First-principles data

Within DFT (PBE), cubic cesium lead tribromide [Pm3̄m] (pressure: 1 GPa) is found to have a V/N of 41.4 Å^3/atom. Experiment gives CsPbBr3 (Pm-3m) at ambient pressure a volume of 40.45 Å³/atom (diffraction).